DFT results

Compound  Space group  Case  Theory  Theoretical electronic band gap [eV]  measured
HfO2 (hafnium oxide)  P4_2/nmc, tetragonal  +0.75% biaxial strain in the (001) plane  GW (G0W0@LDA)  6.4  HfO2 (phase not stated): band gap 6.0 eV (gate dielectric)
MoAsBr  R3m, rhombohedral  at 2 GPa  PBEsol0  1.5  -
tetragonal germanium dioxide  -  +2.25% shear strain between [110] and [001]  DFT-PBEsol  1.6  unstrained GeO2 (rutile, P42/mnm): band gap 4.68 eV (10 K, optical absorption)
diamond cubic tin  -  -1.6% uniaxial strain along [001]  DFT-PBE  0.0  unstrained Sn (α (gray tin), Fd-3m): band gap 0.0 eV (zero-gap)